DFT results

Task: estimate the PW91 result for GeHf5N8 (space group #6) (remark: doubtful: it includes the strain energy of another functional's geometry).
Answer: formation energy -1.3 eV per atom

Q: What does r²SCAN+D3(BJ) give for Cu6AlGe (space group Pmm2)?
A: The density of states within about 0.2 eV of the Fermi level is 0.265 states/eV per atom.

Q: What does SevenNet-l3i5 (machine-learned potential) give for NiPt3GeSi3 (space group #6)?
A: The volume is 15 Å³ per atom.

Task: estimate the PET-MAD-S 1.6+D3(BJ) (machine-learned potential) result for CuAlTe2 (copper aluminum ditelluride) (space group #156) (+1% biaxial strain parallel to (0001), zero out-of-plane strain) (remark: without LO-TO splitting).
Answer: highest zone-center phonon frequency 373 cm⁻¹

Q: What does GGA-PBEsol give for ordered PbHf0.5Ti0.5O3 (space group #25) (ε = +2% along [010], all other strain components zero)?
A: The computed band gap is 2.3 eV.

Q: What does PBE+rVV10L give for BiGe2SbTe5 (space group #156)?
A: The hole mass (harmonic mean over directions) is 0.081 m_e.

Task: estimate the GGA-PBE result for half-Heusler NiYSb.
Answer: density 6.945 g/cm³, mean distance to the nearest neighbour 2.755 Å, lattice constant a 6.363 Å and mean distance from the Y site to its 4 nearest neighbours 2.755 Å
Experiment gives it a = 6.312 Å (diffraction).

Q: What does PET-OMat-S (machine-learned potential) give for CuAu-ordered Ga2AsSb (space group P-4m2)?
A: The elastic constant C44 is 42.03 GPa, the Poisson's ratio (Hill average) is 0.236, the Vickers hardness (empirical estimate) is 4.958 GPa, the longitudinal speed of sound in a polycrystal is 4.279 km/s, the transverse speed of sound in a polycrystal is 2.514 km/s and the elastic Debye temperature is 277.0 K.

Task: estimate the GGA-PBEsol result for ordered Sr0.5Ca0.5ZrO3 (space group #44) (remark: doubtful: it includes the strain energy of another functional's geometry).
Answer: energy relative to the P4/mmm structure -102.8 meV/atom

Q: What does PET-OMAD-S (machine-learned potential) give for Heusler SnFe2Ti (space group #225) (-1.5% biaxial strain parallel to (001), zero out-of-plane strain)?
A: The energy relative to the unstrained cell is 8.743 meV/atom and the mean in-plane stress, positive in tension is -7.297 GPa.

Task: estimate the GLLB-SC result for CsCl-type cesium bromide (space group #221).
Answer: computed smallest direct gap 8.192 eV
Experiment gives it a band gap of 7.3 eV.

Q: What does LDA give for pyrite-type magnesium ditelluride (+1.5% equibiaxial strain in (111)) (remark: doubtful)?
A: The hole mass (harmonic mean over directions) is 0.440 m_e.

Task: estimate the PBE+D3(BJ) result for trigonal tellurium (space group #152) (+1% equibiaxial strain in (10-10)).
Answer: energy relative to the unstrained cell 1.313 meV/atom and mean in-plane stress, positive in tension 0.672 GPa

Q: What does GGA-PBE give for GaTlPAs (space group #25)?
A: The formation energy is -0.1 eV per atom.

Q: What does GGA-PBE give for Al2Sc3YN6 (space group #5) (+1% equibiaxial strain in (001))?
A: The hole mass (harmonic mean over directions) is 0.406 m_e, the energy relative to the unstrained cell is 3.173 meV/atom and the mean in-plane stress, positive in tension is 4.455 GPa.

Q: What does r²SCAN+rVV10 give for PtTe2 (platinum ditelluride) (space group #164)?
A: The lowest optical phonon at the zone centre (negative if imaginary) is 105.3 cm⁻¹.

Q: What does GGA-PBEsol give for ordered Mg0.375Cd0.625O (space group #6)?
A: The volume is 15 Å³ per atom.

Task: estimate the GLLB-SC result for a freestanding sheet of MgSnO2 (under an in-plane biaxial strain of -1%).
Answer: mean electron effective mass 0.70 electron masses

Q: What does SevenNet-l3i5 (machine-learned potential) give for A7 antimony (uniaxial strain ∥ [1-100]: -2.25%)?
A: The lowest optical phonon at the zone centre (negative if imaginary) is 94.98 cm⁻¹.

Task: estimate the r²SCAN result for a freestanding sheet of CdCl2 (cadmium chloride).
Answer: ionization potential 8.4 eV

Task: estimate the PET-OMAD-S (machine-learned potential) result for W2TaN3 (space group #187) (+2% biaxial strain parallel to (0001), zero out-of-plane strain).
Answer: energy relative to the unstrained cell 18.29 meV/atom and mean in-plane stress, positive in tension 13.63 GPa

Task: estimate the HSE06@PBE result for fluorite CdF2 (space group Fm-3m) (-4.5% uniaxial strain along [110], other dimensions held).
Answer: computed band gap 5.2 eV
In experiments on unstrained CdF2 (cubic fluorite, Fm-3m), the band gap is 8.0 eV.

Q: What does GGA-PBEsol give for ordered Hf0.2Zr0.8N (space group #87) (uniaxial strain ∥ [001]: -1.5%)?
A: The density of states within about 0.2 eV of the Fermi level is 0.310 states/eV per atom, the energy relative to the unstrained cell is 5.335 meV/atom and the uniaxial stress, positive in tension is -9.661 GPa.

Q: What does GGA-PBEsol give for hexagonal LiO (space group P63/mmc) (-0.75% biaxial strain in the (0001) plane)?
A: The strain normal to the (0001) plane is 0.134 %.

Q: What does HSE06@PBE give for MoSnTeO8 (space group #156)?
A: The computed band gap is 3.2 eV.

Task: estimate the r²SCAN result for LiBO2 (space group P21/c) (-1.5% biaxial strain in the (001) plane).
Answer: volume 9 Å³ per atom
In the lab, unstrained LiBO2 (P21/c) shows a volume of 9.26 Å³/atom (diffraction).

Task: estimate the GGA-PBEsol result for TiCr3Al2C2 (space group P3m1) (-1.2% uniaxial strain along [11-20]).
Answer: density of states within about 0.2 eV of the Fermi level 0.593 states/eV per atom, energy relative to the unstrained cell 1.751 meV/atom and uniaxial stress, positive in tension -4.034 GPa

Q: What does GGA-PBE give for ordered In0.125Ga0.625Al0.25N (space group #119)?
A: The hole mass (harmonic mean over directions) is 0.445 m_e.

Q: What does r²SCAN+D3(BJ) give for ordered WHfS3.5Se0.5 (space group #6)?
A: The density is 7.087 g/cm³, the mean distance to the nearest neighbour is 2.452 Å, the lattice constant a is 5.884 Å, the lattice constant b is 3.320 Å, the lattice constant c is 12.33 Å and the β of the conventional cell is 90.20 °.

Q: What does GGA-PBEsol give for a freestanding sheet of ordered WS0.5Se1.5 (remark: doubtful)?
A: The electron affinity is 3.4 eV.

Task: estimate the WC+SOC result for RuNi (space group P4/mmm) (+3% shear strain between [001] and [100]).
Answer: computed band gap 0.0 eV

Q: What does GGA-PBE give for cubic perovskite PTO (initial space group: Pm-3m)?
A: The formation energy is -2.3 eV per atom.
When PbTiO3 (P4mm) is measured, the formation enthalpy is -1195 kJ/mol (298 K).